Calculated properties

With HSE06+D3(BJ), we obtain for C6H6N2O2S (space group P-1) (remark: doubtful) a harmonic mean of the directional hole effective masses of 4.424 m_e.
With GGA-PBEsol, we obtain for Fe6CoPt2Rh (space group P4mm) a mean atomic volume of 12.3 Å³ per atom.
With DFT-LDA, we obtain for Bi4Te2S (space group R-3m) a ΔHf of -0.24 eV atom⁻¹.
Calculations on C6H13ClN2 (space group Cmc21) (at 2 gigapascals) with HSE06+D3(BJ) yield a calculated direct band gap of 6.307 eV.
With GGA-PBEsol, we obtain for LaHfNbO6 (space group P312) an electron effective mass m* of 1.59 m_e.
Calculations on Fe5RhPt2 (space group I4/mmm) with MS-PBEl yield a calculated VBM–CBM gap of 0.00 eV.
With GGA-PBEsol, we obtain for MgScAlTe4 (space group I-4) (+0.5% uniaxial strain along [110]) a calculated direct band gap of 1.740 eV.
Calculations on CrCdO6I (space group P-31c) (NSP calculation) with GGA-PBEsol yield a total energy with respect to the ferromagnetically initialized calculation of 318.2 meV per Cr atom.
With r2SCAN meta-GGA, we obtain for CaYPd5AsP (space group P4mm) an electronic density of states near the Fermi level (within about 0.2 eV) of 0.216 states/eV per atom.
With HSE06 hybrid DFT, we obtain for AgCu4Mg3Zn (space group Fmm2) (remark: doubtful: it includes the strain energy of another functional's geometry) a ΔHf of -0.05 eV atom⁻¹.
In experiments on unstrained Bi2S3 (Pnma), the volume is 25.35 Å³/atom (diffraction). Calculations on Bi2S3 (space group P31c) (-0.8% (0001) biaxial strain) with PET-OMAD-S (machine-learned potential) yield a mean atomic volume of 24.6 Å³ per atom.
Calculations on TiBrI2 (space group Ama2) ([010] axis strained uniaxially by +3%) with vdW-DF-cx (remark: doubtful: the k-mesh, or the interpolation on it, may be too coarse) yield a net spin moment of 0.12 μB/atom.
With HISS, we obtain for MgCd2Ni2O5 (space group Cm) a maximum local spin moment of 1.737 μB.
Calculations on Y5Zn3 (space group P63/mcm) with SevenNet-0 (machine-learned potential) yield a softest optical mode frequency at q = 0 (negative if unstable) of -37.31 cm-1.
With r2SCAN meta-GGA, we obtain for K4InBrCl4 (space group Cm) (+2.4% biaxial strain in the (001) plane) a calculated direct band gap of 3.594 eV.
With HSE06 hybrid DFT, we obtain for La2PtBi2 (space group P63/mmc) a calculated VBM–CBM gap of 0.00 eV.
With GGA-PBEsol, we obtain for MgNi5 (space group P-62m) a mean atomic volume of 11.3 Å³ per atom.
With WC, we obtain for Ni2AlB2 (space group Cmmm) (remark: doubtful: it includes the strain energy of another functional's geometry) a ΔHf of -0.25 eV atom⁻¹.
With SCAN, we obtain for Ti2NbMn3 (space group P4/mmm) a mean atomic volume of 13.3 Å³ per atom.
As measured, Gd2Cu2In (P4/mbm) has an ordered moment of 7 μB (for Gd, 2 K, saturation magnetisation per Gd). With GGA-PBEsol, we obtain for Gd2Cu2In (space group P4/mbm) a C33 of 96.04 GPa, a C44 of 45.78 GPa, a maximum local spin moment of 7.047 μB, an isotropic Poisson ratio (VRH) of 0.311, a longitudinal wave speed cL in a polycrystal of 3.668 km s⁻¹ and a S-wave velocity of the polycrystalline material of 1.920 km s⁻¹.
Calculations on Nb12O29 (space group C2/m) with r2SCAN+SOC yield an electronic density of states near the Fermi level (within about 0.4 eV) of 0.178 states/eV per atom.
Calculations on Sc5CuSe6S2 (space group R3m) (ε_biax = +1% in the (0001) plane, all other strains zero) with CHGNet 0.3.0+D3(BJ) (machine-learned potential) yield an E(ε) − E(0) of 1.695 meV per atom and a mean biaxial stress (tension positive) of 1.227 GPa.
Calculations on NbRu4Al3 (space group P4/mmm) with GGA-PBEsol yield a ΔHf of -0.65 eV atom⁻¹.
With r2SCAN meta-GGA, we obtain for Ga2Al5P7 (space group R3m) a calculated VBM–CBM gap of 1.82 eV.